According to HSE06, monoclinic Cs2Na3LiF6 [C2] (remark: doubtful: it includes the strain energy of another functional's geometry) has a ΔE_mix vs. Immm CsNa2F3 and Immm CsLi2F3 of 7.85 meV atom⁻¹.
At the WC level, orthorhombic ScHfNO2 [I2_12_12_1] shows a calculated smallest direct gap of 2.608 eV.
At the PBEsol level, ZrIrCu [Cmcm] (at 10 GPa) shows a volume of 15 A^3/atom.
According to HSE06, rhombohedral Na2LaTlI6 [R3] (P = 3 GPa) has a calculated smallest direct gap of 3.756 eV.
According to SevenNet-l3i5 (machine-learned potential), AgLa2C3O9F [P-6m2] has an elastic tensor component C44 of 15.94 GPa, a Poisson's ratio ν_H in the Hill approximation of 0.367, an aggregate compressional wave velocity V_P of 5.186 km/s, a speed of sound (shear waves, polycrystal) of 2.379 km/s and a Θ_D (elastic) of 341.2 K.
According to r²SCAN, orthorhombic TaNb3Au2 [Amm2] has a lowest Γ-point phonon frequency excluding acoustic modes (imaginary reported as negative) of 71.49 1/cm.
According to OFR2, monoclinic MoIr5 [P2/m] has an electronic density of states near the Fermi level (within about 0.4 eV) of 0.701 states/eV per atom.
According to r2SCAN+rVV10, monoclinic Sc3Co6ZnIn2 [C2/m] has an E_f of -0.1 eV per atom.
According to LDA, CaF2 [Fm-3m] (+2.25% shear strain between [110] and [001]) (remark: without LO-TO splitting) has a top zone-centre optical mode of 340 1/cm. Experiment gives unstrained CaF2 (fluorite, Fm-3m) a highest zone-centre phonon of 320 cm⁻¹ (Raman spectroscopy).
According to rev-vdW-DF2, monoclinic Na2Cu2ZrS4 [C2/m] (remark: doubtful: it includes the strain energy of another functional's geometry) has an E_f of -1.2 eV per atom.
At the HSE06 level, InGa2Ge [R-3m] shows an E_f of 0.2 eV per atom.
At the MS-B86bl level, Ni2CuIn [P4/mmm] shows a volume of 13 A^3/atom.